{"compound": "beta-indium(II) selenide", "system": "-1% [0001] uniaxial strain", "method": "HSE06+D3", "calculated direct band gap [eV]": 1.196, "measured": "unstrained InSe (P63/mmc): band gap = 1.28 eV"}
{"compound": "C11H8BrN3O", "space_group": "P-1, triclinic", "system": "pressurized to 1 GPa", "method": "HSE06+D3", "calculated direct band gap [eV]": 3.241}
{"compound": "AgLi2AsTe4", "space_group": "I-42m, tetragonal", "system": "in the unit cell of AgCu2AsTe4", "method": "r²SCAN", "calculated direct band gap [eV]": 0.553}
{"compound": "cubic perovskite PbSnO3", "space_group": "Pm-3m", "method": "GW (G₀W₀@r2SCAN)", "calculated direct band gap [eV]": 4.014, "median of the optical transition energies [eV]": 7.559, "measured": "PbSnO3 (Fd-3m): band gap = 2.8 eV (powder, UV-vis diffuse reflectance)"}
{"compound": "TlPbGeO3F", "space_group": "P-6m2", "method": "QSGW", "calculated direct band gap [eV]": 5.392}
{"compound": "Pb4SnSe2Te3", "space_group": "I4mm, tetragonal", "method": "LC-ωPBE+SOC", "calculated direct band gap [eV]": 2.377}
{"compound": "ordered Sn0.5Si2.5N4", "space_group": "I-4, tetragonal", "system": "in the unit cell of GeSi5N8", "method": "GW (G₀W₀@r2SCAN)", "calculated direct band gap [eV]": 5.552}
{"compound": "Pt2S2SeTe", "space_group": "P21/m", "method": "rMS-RPBEl", "remark": "doubtful: the gap is so narrow that the bands may be crossed or inverted", "calculated direct band gap [eV]": 0.602}
{"compound": "BaAl2In2O7", "space_group": "P6_3/m, hexagonal", "system": "pressurized to 4.5 GPa", "method": "HSEsol", "calculated direct band gap [eV]": 5.031, "hole conductivity effective mass (directional harmonic mean) [m0]": 1.747, "modulus of rigidity (Hill average) [GPa]": 67.20, "E_VRH [GPa]": 177.7, "c11 [GPa]": 252.1, "c12 [GPa]": 131.7}
{"compound": "Ge4SeTe3", "space_group": "Cm", "system": "-3.6% biaxial strain in the (001) plane", "method": "HSE06", "calculated direct band gap [eV]": 0.957, "energy difference ΔE with respect to the unstrained lattice [meV/atom]": 7.951, "mean in-plane stress (negative in compression) [GPa]": -0.642}
{"compound": "Sn3Ge3Se5Te", "space_group": "P4mm, tetragonal", "method": "GW (G₀W₀@r2SCAN)", "calculated direct band gap [eV]": 0.492}
{"compound": "CBr3F3Si", "space_group": "C2/m, monoclinic", "system": "in the unit cell of CCl3F3Si", "method": "HSE06+D3", "calculated direct band gap [eV]": 5.846, "hole conductivity effective mass (directional harmonic mean) [m0]": 1.576}
{"compound": "LiIrS2", "space_group": "P-3m1, trigonal", "method": "r2SCAN+D3(BJ)", "calculated direct band gap [eV]": 1.592}
{"compound": "In6GaSb7", "space_group": "R3, rhombohedral", "method": "HSE06", "calculated direct band gap [eV]": 0.336, "hole conductivity effective mass (directional harmonic mean) [m0]": 0.050}
{"compound": "Ba2GaSbO6", "space_group": "Fm-3m", "method": "HSE06", "calculated direct band gap [eV]": 2.171}
{"compound": "In6P4AsSb", "space_group": "P3m1, trigonal", "system": "pressurized to 6 GPa", "method": "HSE06", "calculated direct band gap [eV]": 0.269}